First-principles data

With GGA-PBEsol, we obtain for Cu4Fe3 (No. 146) (+4.5% biaxial strain parallel to (10-10)) a volume per atom of 11.9 Å³/atom.
With r²SCAN+D3(BJ), we obtain for Cl (elemental chlorine) (No. 64) (at p = 1.5 GPa) a volume per atom of 23.5 Å³/atom. Experimentally, Cl (Cmce) at ambient pressure has a volume of 29.05 Å³/atom (diffraction).
Calculations on Al3ScGa2N4P2 (No. 8) (-1% biaxial strain parallel to (001)) with N12 yield a volume per atom of 13.7 Å³/atom.
Calculations on AlIn2BN4 (No. 6) with GGA-PBEsol yield a volume per atom of 11.4 Å³/atom.
Calculations on Mn2Ni3Ge (P63/mmc) with HSE12s (remark: doubtful) yield a volume per atom of 14.8 Å³/atom.
Calculations on Ga4AlAsBi4 (No. 44) with GGA-PBEsol yield a volume per atom of 29.8 Å³/atom.
Calculations on Ga3N2Sb (R3) with r²SCAN yield a volume per atom of 17.7 Å³/atom.
With PBE+U, we obtain for Co3Rb2CsF9 (No. 5) a volume per atom of 16.6 Å³/atom.
Calculations on Cu2Al5 (I4/mmm) with EAM (force field) yield a volume per atom of 14.4 Å³/atom.
With SevenNet-l3i5 (machine-learned potential), we obtain for AgHfSi2 (No. 129) a volume per atom of 17.1 Å³/atom.
Calculations on Pd10SeS7 (No. 1) (uniaxially strained by +1% along [010]) with r²SCAN yield a volume per atom of 17.1 Å³/atom.
With GGA-PBEsol, we obtain for ZrWN2 (P-6) (-2% biaxial strain in the (0001) plane) a volume per atom of 11.2 Å³/atom.
With r²SCAN, we obtain for HfZrZn2Ga4 (I4/mmm) (+0.5% biaxial strain in the (110) plane) a volume per atom of 16.4 Å³/atom.
Calculations on Al3Ga3N4P2 (No. 156) with r²SCAN yield a volume per atom of 13.6 Å³/atom.
With GGA-PBEsol, we obtain for AlCoMg2 (No. 194) a volume per atom of 16.4 Å³/atom.
With rVV10, we obtain for C7H8Cl2O4 (No. 5) (at p = 8 GPa) a volume per atom of 8.6 Å³/atom. Experiment gives C7H8Cl2O4 (C2) at ambient pressure a volume of 11.42 Å³/atom (100 K, diffraction).
Calculations on Co2Pd7 (P-31m) with MACE-MPA-0 (machine-learned potential) yield a volume per atom of 14.6 Å³/atom.
Calculations on C2F6Hg2O6Se2 (No. 2) (at p = 1.5 GPa) with SevenNet-l3i5+D3(BJ) (machine-learned potential) yield a volume per atom of 14.5 Å³/atom.
With r²SCAN, we obtain for ScAsS4 (No. 82) a volume per atom of 26.1 Å³/atom.
Calculations on CoPd5Si3 (I-4m2) with DFT-LDA yield a volume per atom of 14.2 Å³/atom.
Calculations on BiSb3S2Se2Te2 (No. 6) (uniaxially strained by -3.6% along [100]) with r²SCAN+D3(BJ) yield a volume per atom of 28.7 Å³/atom.
With GGA-PBEsol, we obtain for MoWTaN3 (No. 146) (uniaxially strained by +0.75% along [0001]) a volume per atom of 10.1 Å³/atom.
Calculations on Hf2CoRh (P4/mmm) with r²SCAN yield a volume per atom of 16.2 Å³/atom.
With SevenNet-l3i5 (machine-learned potential), we obtain for In2NaBr3 (No. 71) (Imm2 atomic arrangement) a volume per atom of 35.0 Å³/atom.